crystal, symmetry, system, theory, result, measured
cubic Hf3N4, -, -, r²SCAN, formation energy per atom -1.8 eV/atom, -
OsMo2Te4, P-1, "temperature: 600, bands: hse06, carriers: electrons, doping: 19", "AMSET without the carriers' screening of phonons (r2SCAN's bands fitted to HSE06's, with spin-orbit coupling)", "n-type Seebeck coefficient S (10¹⁹ cm⁻³, 600 K, AMSET) -388 μV/K; AMSET-calculated power factor (PF) at 600 K, maximised over electron concentration 32.0 μW/(cm K²); peak n-type thermoelectric power factor S²σ at 600 K along the most favorable axis, from AMSET 39.4 μW/(cm K²); ratio of the maximum n-type power factor along the best axis to the worst-axis power factor at the same carrier concentration (AMSET, 600 K) 2.0; zT_max (n-type, 600 K, assumed κ_lat) 1.35", -
CsAu2Cd2, I4/mmm, (116) surface, r2SCAN+rVV10, workfunction 3.1 eV, -
Na2Si2O5, Pbcn, -, r²SCAN, bulk modulus B0 63 GPa, -
Mg2TiO3, P63/mmc, temperature: 300, r²SCAN, "κph ∥ c (300 K, BTE, r2SCAN) 25.90 W/(m·K); lattice thermal conductivity enhancement on isotopic purification at 300 K (r2SCAN) 19.2 %", -
Ba2Ga2GeP2N8, Pmn2_1, -, r2SCAN+rVV10, mean atomic volume 13 Å^3/atom, -
Hf4C3F2, P-3m1, -, r²SCAN, formation energy per atom -1.8 eV/atom, -
Zn3Mn4GeN8, R3m, "double counting: fixed, bands: r2scan, kelvin: 600, wavelength: 5000", r2SCAN+DMFT at 600 K with no U on the anions and a fixed double counting, "band gap in the paramagnetic state (DMFT optics) 0.0 eV; 5000 nm optical reflectivity within DMFT 76 %; DMFT absorption coefficient at 5000 nm 18.7 per μm; DMFT optical conductivity integrated up to 0.5 eV, normalized to the band-structure value 122 %; solar absorptance αs of a planar surface (DMFT) 54 %; T_vis of a 10 nm metal film from DMFT 45 %", -
AlSi8C8N, P3m1, -, r2SCAN+rVV10, mean atomic volume 10 Å^3/atom, -
HfSiO4, I4_1/amd, "temperature: 300, grain: 20", HSE, "phonon thermal conductivity in the direction of highest conductivity at 300 K from HSE06 Boltzmann transport calculations 22.24 W/(m·K); direction-averaged LTC in the isotopically pure limit at 300 K (phonon BTE at the HSE06 level) 20.08 W/(m·K); proportion of heat-carrying phonon scattering due to 4-phonon interactions at 300 K (Peierls-Boltzmann equation, HSE06 hybrid functional) 3.4 %; Λ at κ_cum/κL = 0.5 (HSE06 phonon BTE, 300 K) 82.0 nm; κph(300 K) along a from HSE06 Boltzmann transport calculations 18.81 W/(m·K); κL along b at 300 K (BTE, HSE06) 18.81 W/(m·K)", "thermal conductivity = 11 W/(m K) (polycrystal, 295 K)"
GeC3Cl, P-3m1, -, r²SCAN, crystallographic density Dx 2.60 g cm⁻³; E_compound − E_competing phases 20 meV atom⁻¹; cohesive energy per atom 5.85 eV/atom; N(EF) 0.03 per eV per atom, -
LiRu7Rh4, P3m1, -, r²SCAN, formation energy per atom 0.0 eV/atom, -
CsIn5Te8, P2, temperature: 300, r2SCAN+rVV10, "lattice thermal conductivity along the most conductive direction at 300 K (BTE, r2SCAN) 1.15 W/(m·K); isotope-pure κph at T = 300 K, averaged over directions (BTE, r2SCAN) 0.87 W/(m·K); Γ_4ph/Γ_total of heat-carrying phonons at 300 K (r2SCAN, BTE) 15.9 %; cutoff MFP giving half of the total lattice thermal conductivity at 300 K by the BTE with the r2SCAN meta-GGA 14.0 nm; lattice thermal conductivity κa at 300 K from r2SCAN BTE calculations 1.15 W/(m·K); lattice thermal cond. κ_latt ∥ b (T = 300 K, r2SCAN, Boltzmann eq.) 1.12 W/(m·K)", -
MoSi2, P6_222, -, r2SCANh, calculated band gap 0.5 eV, -
In4GaN5, I-4, -, r2SCAN+rVV10, formation energy per atom -0.2 eV/atom, -
SrB5C, P4mm, -, r²SCAN, mean atomic volume 10 Å^3/atom, -
NaCl-type YS, -, spin-orbit: if heavy, linear response in r2SCAN, electron-phonon coupling constant λ 0.71, -
CrN, P-6m2, (11-22) surface, r²SCAN, workfunction 3.7 eV, -
Ta3SeS8, P2_1/m, -, vdW-DF-cx, E_compound − E_competing phases 33 meV atom⁻¹; N(EF) 0.24 per eV per atom, -
ScIn2S4, Imma, "temperature: 700, phases: crystal", r2SCAN+rVV10, volume of the crystal at 700 K from ab initio molecular dynamics 23.77 Å^3/atom, -
UWO6, R-3, -, "r2SCAN+U, harmonic", "lowest optical phonon frequency at Γ from r2SCAN+U (negative if imaginary) 97 cm-1; highest zone-centre mode frequency from r²SCAN+U, neglecting LO–TO splitting 956 cm-1; lowest phonon frequency at cell-doubling wave vectors (r2SCAN+U, negative if imaginary) -236 cm-1; frequency of the most unstable phonon mode from r²SCAN+U (negative, or 0 if all modes are stable) -236 cm-1; maximum phonon frequency ω_max calculated with r²SCAN+U 956 cm-1", -
spinel MgRh2O4, Fd-3m, temperature: 300, Boltzmann equation in the hybrid HSE06, "orientationally averaged κph at T = 300 K from the BTE with HSE06 force constants 69.92 W/(m·K); HSE06 lattice thermal conductivity along the least conductive direction at 300 K 69.9 W/(m·K); κph anisotropy ratio (max/min, 300 K, HSE06-BTE) 1.00; mean ratio of phonon linewidth to phonon frequency at 300 K from the Boltzmann equation with HSE06 force constants 0.46 %; fractional contribution of the wave-like channel to κph at T = 300 K (BTE, HSE06 force constants) 0.62 %", -
ZrTiRu2Rh2Al2, R-3m, -, HSE, formation energy per atom -1.2 eV/atom, -
Zn2InNS2, Imm2, -, r2SCAN+rVV10, crystallographic density Dx 5.00 g cm⁻³; E_compound − E_competing phases 41 meV atom⁻¹; cohesive energy per atom 3.49 eV/atom, -
Co5Si9P, R3m, spin-orbit: if heavy, r²SCAN, "electrical resistivity of a square nanowire 8 nm wide at 300 K (r2SCAN, with any SOC correction) 22.4 uOhm cm", -
Si16BC14N, Pmm2, carriers: holes, HSE, hole mass mh along the lowest-mass direction with the HSE06 hybrid functional 0.28 mₑ; largest principal hole effective mass (HSE06) 4.93 mₑ; assured hole density-of-states effective mass (HSE06) 1.05 mₑ; HSE06 hole complexity factor 2.2; assured hole complexity factor calculated with the HSE06 hybrid functional 2.2; minimum vertical separation between the two highest valence bands near the VBM (HSE06) 0.27 eV, -
Sc3Zr2, Cmcm, -, r2SCAN+rVV10, G 39 GPa; Young's modulus E 100 GPa, -
MgHg3Te4, I-42m, temperature: 300, Boltzmann equation in r2SCAN+rVV10, "mean ratio of phonon line width to phonon frequency at 300 K (DFT-BTE, r2SCAN) 8.91 %", -
Zr3Zn, Pm-3n, -, r²SCAN, crystallographic density Dx 6.82 g cm⁻³; E_compound − E_competing phases 36 meV atom⁻¹; cohesive energy per atom 4.75 eV/atom; N(EF) 0.93 per eV per atom, -
Ag3Al5Se9, P2_1/c, -, HSE, calculated band gap 2.5 eV, -
Mg2BC, R3m, spin-orbit: if heavy, "phonons alone in r2SCAN, at 300 K", "phonon-limited electrical resistivity at 300 K 8.61 uOhm cm; electron λ_mfp (300 K, r2SCAN, any SOC correction applied) 12.4 nm", -
HgW2Se4, P-3m1, -, "r2SCAN+rVV10 with the gap of HSE06, with independent particles", highest principal refractive index n_max (1550 nm) 4.17, -